Crystal, Symmetry, Case, expt., Theory, Remark, Result
LaGa2, P6/mmm, "neutral O at an interstitial site, 24-atom host supercell", -, DFT (PBEsol), -, average DOS within approximately ±0.4 eV of the Fermi level 0.476 states/eV per atom
TaMoCo2, Cmmm, -, -, DFT (PBEsol), -, average DOS within approximately ±0.4 eV of the Fermi level 0.960 states/eV per atom
Zr2S3Se, -, two-dimensional structure, -, GFN1-xTB (tight binding), -, hole eff. mass (directional harmonic avg.) 0.566 m₀
In2GaPAs2, Cm, "(010) surface, 4.2 Å film", -, WC, doubtful: it includes the strain energy of another functional's geometry, surface formation energy 0.54 J/m²
Sc6AlIn3N10, Amm2, -, -, revPBE, doubtful: it includes the strain energy of another functional's geometry, mixing energy relative to Sc3In2N5 and Sc3Al2N5 in the I4/mmm structure 11.60 meV/atom
Cd2TeS, P-4m2, -, -, Stillinger-Weber (force field), -, Debye temperature from elastic constants 236.2 K
Al2PAs, P3m1, "neutral Al vacancy (next to 3 As and 1 P), 36-atom host supercell", -, PBE+D4, -, total magnetization of the cell 1.072 μB; maximum local spin moment 0.468 μB
theta-Al2Cu, -, -, volume = 14.96 Å³/atom (diffraction), PET-OMAD-S (machine-learned potential), -, V/N 14.5 Å3/atom